Compound	Symmetry	System	Method	Theoretical Eg [eV]	experimental value
Cd4S2SeTe	Pm	at 1.5 GPa	HSE06@PBE	1.11	-
wurtzite LiCl	-	P = 3 GPa	PBE	6.28	LiCl (phase not stated) at ambient pressure: band gap = 9.4 eV (minimum gap)
cubic perovskite TiPbO3	-	-	HSE06	2.76	-
PtGe2Se3	Immm	-	HSE06	0.00	-
beta-tridymite SiO2	P63/mmc	+1% biaxial strain in the (0001) plane	PBEsol	5.40	unstrained SiO2 (phase not stated): band gap = 9.0 eV (300 K)
Al4SbP3	P-43m	+2% strain along [001], no Poisson relaxation	HSE06@PBE	1.22	-
wurtzite GaP	P63mc	-	HSE03	1.90	GaP (P63mc): band gap = 2.19 eV (nanostructure, film, 10 K, photoluminescence excitation)
CoO2	-	sheet, +3.2% uniaxial strain in its plane, at right angles to a shortest lattice vector, other dimensions held	LDA	0.00	-
Na6AsPS4Se4	P1	biaxially strained by +1% in the (001) plane	GLLB-SC	2.22	-
YF3	Pnma	+4.5% (001) biaxial strain, out-of-plane dimension fixed	mBJ	8.64	-
NbYO4	P2/c	biaxially strained by -2% in the (010) plane	PBEsol	3.36	unstrained NbYO4 (C2/c): optical gap = 4.3 eV (luminescence excitation spectrum)
GeSi7	Amm2	+1% strain applied along the [001] axis	HSE06	1.08	-